Simulation summary

| compound | space group | system | method | remark | result | experimental value |
|---|---|---|---|---|---|---|
| TaWS3Se | Cm | sheet, 3 layers thick | rMS-RPBEl | - | near-Fermi-level density of states (DOS, window half-width ≈ 0.2 eV) 0.464 states/eV per atom | - |
| Ta2Mn | I4/mmm | (001) surface, 19.3 Å film | LDA | - | near-Fermi-level density of states (DOS, window half-width ≈ 0.2 eV) 0.772 states/eV per atom | - |
| ZrPd2Zn2 | - | (100) film, around 11 Å in thickness, indices relative to the ordered structure's axes | rev-vdW-DF2 | - | near-Fermi-level density of states (DOS, window half-width ≈ 0.2 eV) 0.693 states/eV per atom | - |
| La3Ag2Zn | - | (110) film, ~11 Å thick ({110} of the parent cubic lattice), outermost La replaced by Y | HSE06 | - | near-Fermi-level density of states (DOS, window half-width ≈ 0.2 eV) 0.766 states/eV per atom | - |
| Au6Sn2Bi | C2/c | (001) surface, 3.5 Å film | vdW-DF2 | - | near-Fermi-level density of states (DOS, window half-width ≈ 0.2 eV) 0.486 states/eV per atom | - |
| BaMgAuAg | R3m | - | OFR2 | - | near-Fermi-level density of states (DOS, window half-width ≈ 0.2 eV) 0.520 states/eV per atom; Fermi velocity averaged over the Fermi surface 5.960 10⁵ m/s | - |
| Sc3VRu4 | P4/mmm | (110) facet, slab thickness = 10.9 Å | GAM | - | near-Fermi-level density of states (DOS, window half-width ≈ 0.2 eV) 0.702 states/eV per atom | - |
| Co3Ga2Al2 | R-3m | (0001) facet, slab thickness = 12.8 Å | SOGGA | - | near-Fermi-level density of states (DOS, window half-width ≈ 0.2 eV) 0.730 states/eV per atom | - |
| NiCu4Al2 | Cm | (010) facet, slab thickness = 7.1 Å | PBEsol | - | near-Fermi-level density of states (DOS, window half-width ≈ 0.2 eV) 0.376 states/eV per atom | - |
| TaAs (tantalum arsenide) | P63/mmc | (10-10) facet, slab thickness = 17.3 Å | HLE17 | - | near-Fermi-level density of states (DOS, window half-width ≈ 0.2 eV) 0.619 states/eV per atom | - |
| HoTiGe | P4/nmm | - | SCAN+rVV10 | - | near-Fermi-level density of states (DOS, window half-width ≈ 0.2 eV) 0.678 states/eV per atom; spin polarisation in the vicinity of the Fermi level 14.42 %; max. atomic spin moment ms 4.087 μB | ordered moment = 10 μB (for Ho, at 2 K, by neutron diffraction, on a powder) |
| Pt2PdGe4 | R-3m | (11-20) facet, slab thickness = 4.0 Å | PBEsol | - | near-Fermi-level density of states (DOS, window half-width ≈ 0.2 eV) 0.607 states/eV per atom | - |
| YGe | I41/amd | (001) facet, slab thickness = 10.6 Å | LDA | - | near-Fermi-level density of states (DOS, window half-width ≈ 0.2 eV) 0.759 states/eV per atom | - |
| PtAl3 | Pnma | (100) facet, slab thickness = 13.7 Å | r²SCAN | - | near-Fermi-level density of states (DOS, window half-width ≈ 0.2 eV) 0.317 states/eV per atom | - |
| Nb2Co | - | (101) film, ca. 10 Å thick, outermost cobalt exchanged for manganese | r²SCAN | - | near-Fermi-level density of states (DOS, window half-width ≈ 0.2 eV) 1.183 states/eV per atom | - |
| BaFeSi3 | - | (100) film, approximately 8 Å thick, indexed in the ordered unit cell, with Co on the outermost Fe sites | HSE06 | - | near-Fermi-level density of states (DOS, window half-width ≈ 0.2 eV) 0.380 states/eV per atom | - |
| ScMoC2 | P63/mmc | (11-20) facet, slab thickness = 7.8 Å | r2SCAN+rVV10 | - | near-Fermi-level density of states (DOS, window half-width ≈ 0.2 eV) 0.560 states/eV per atom | - |
| Sc3NiAl3Si2 | - | (10-10) film, around 11 Å in thickness, indices relative to the ordered structure's axes | PBEsol | - | near-Fermi-level density of states (DOS, window half-width ≈ 0.2 eV) 0.364 states/eV per atom | - |
| Hf2Mn3Ga | P63/mmc | (10-10) surface, 8.5 Å film | r²SCAN | - | near-Fermi-level density of states (DOS, window half-width ≈ 0.2 eV) 0.784 states/eV per atom; spin polarisation in the vicinity of the Fermi level -32.14 %; max. atomic spin moment ms 4.019 μB | - |
| SrPt2Ge | P63/mmc | (10-10) surface, 7.5 Å film | WC | doubtful | near-Fermi-level density of states (DOS, window half-width ≈ 0.2 eV) 0.513 states/eV per atom | - |
| Sc2AgGa | P4/mmm | (110) facet, slab thickness = 7.0 Å | LDA | - | near-Fermi-level density of states (DOS, window half-width ≈ 0.2 eV) 1.115 states/eV per atom | - |
| Hf2TiMoN2 | Amm2 | (010) facet, slab thickness = 3.7 Å | TM | - | near-Fermi-level density of states (DOS, window half-width ≈ 0.2 eV) 1.029 states/eV per atom | - |
| TiFeSi | Pnma | (010) surface, 5.8 Å film | vdW-DF3-opt2 | - | near-Fermi-level density of states (DOS, window half-width ≈ 0.2 eV) 0.955 states/eV per atom | - |
| Pt3Sn | P63/mmc | (0001) surface, 9.2 Å film | vdW-DF2 | - | near-Fermi-level density of states (DOS, window half-width ≈ 0.2 eV) 0.718 states/eV per atom | - |